First-principles data

BaF6HgRb2 (space group P21) by r²SCAN => ΔE vs. competing phases 39 meV atom⁻¹
zirconium silicon selenide (space group P4/nmm), face: (0 0 1) by a learned potential, on slabs that it relaxed and DFT didn't => area-weighted surface energy of the Wulff shape (MLIP-relaxed slabs, no DFT relaxation) 0.90 J/m2, area fraction of the dominant facet family in the Wulff shape (MLIP-relaxed slabs, no DFT relaxation) 60 %, flatness of the Wulff polyhedron based on surface slabs relaxed only with a machine-learned force field 3.25, Wulff shape elongation (MLIP-relaxed slabs, no DFT relaxation) 1, sphericity of the equilibrium crystal shape from slabs relaxed with a machine-learning potential rather than DFT 0.74, A({001})/A_total in the Wulff construction (slabs relaxed by MLIP only, not DFT) 60 %
nickel disulfide (space group C2/c), (102)-oriented surface, no spin by r²SCAN+rVV10 => work function 5.24 eV
Ge4Si2Ta3 (space group C222) by r²SCAN => net magnetic moment μ 0.00 Bohr magnetons per atom
BiCs2F5 (space group Cmcm) by HSE => calculated lowest direct bandgap 6.59 eV
ScGaTeO6 (space group P312) by r²SCAN => crystal density 5.58 g/cm^3, ΔE vs. competing phases 24 meV atom⁻¹, cohesive energy E_c 5.07 eV atom⁻¹
2H-cadmium(II) iodide (space group P-3m1) by r²SCAN+D4 => formation energy -0.72 eV atom⁻¹; vs observed: formation enthalpy = -48 kcal/mol (CdI2 type, 298 K)
AuRh5Zn4 (space group P4/mmm) by r²SCAN => net magnetic moment μ 0.00 Bohr magnetons per atom
zincblende scandium phosphide by r²SCAN+rVV10 => formation energy -1.13 eV atom⁻¹; vs observed: ScP (Fm-3m): formation enthalpy = -343 kJ/mol (298 K, Knudsen effusion at 1767-2209 K)
Cs2F4Mg (space group Pnma) by r²SCAN => crystal density 3.98 g/cm^3, ΔE vs. competing phases 74 meV atom⁻¹, cohesive energy E_c 4.20 eV atom⁻¹
AlP/Si heterojunction with cation–Si interface bonds and +1% strain in the Si by VASP (PBE) (remark: positive if it keeps its carrier in the second material) => valence band offset 1.30 eV, conduction-band offset ΔE_c -0.166 eV
CeN2Sr (space group R-3m) by r²SCAN+rVV10 => average volume per atom 17.0 A^3/atom; vs observed: volume = 17.00 Å³/atom (diffraction)
tetragonal tin(II) fluoride by r²SCAN => electron density-of-states effective mass 1.36 m₀, electron effective mass in the lightest direction 0.62 m₀, heaviest principal electron mass 0.83 m₀, splitting between the lowest and next conduction bands at the conduction band minimum 0.00 eV, hole density-of-states effective mass 1.77 m₀, effective hole mass m_h* along the direction of smallest mass 1.74 m₀
Pd3Zn overlayer on the Rh(111) substrate at 285 °C by our DFT code (PBE) => energy of the most favorable exchange with the second layer 0.37 eV, E_ads(CO) -1.60 eV, M–CO stretching frequency of atop CO 435 cm-1, vibrational frequency of the C–O stretch of CO on the atop site 2055 cm-1
BaInScSe4 (space group Pnma) by r²SCAN+rVV10 => average volume per atom 26.2 A^3/atom
C15 LaOs2, (111)-oriented surface by GGA-PBE => work function 2.41 eV
wurtz-kesterite Cu2GeO4Zn by HSE06+D3 => average volume per atom 11.7 A^3/atom
LaNi4Sr (space group F-43m), (100)-oriented surface, no spin by r²SCAN+rVV10 => work function 2.69 eV
Ga4In3Pd3 (space group Im-3m), (110)-oriented surface by r²SCAN+rVV10 => work function 4.22 eV
calcite-type aluminum orthoborate (space group R-3c) by HSE => calculated lowest direct bandgap 8.05 eV
lead uranate (space group R-3m) by DD-r²SCANH with spin-orbit coupling => calculated bandgap energy 2.85 eV
CsP2W2 (space group I4/mmm) by GGA-PBE => net magnetic moment μ 0.00 Bohr magnetons per atom
F4InLi (space group Pbcn) by r²SCAN => formation energy -2.95 eV atom⁻¹
Tl5TeI3 (space group P1) by r²SCAN+rVV10 => net magnetic moment μ 0.00 Bohr magnetons per atom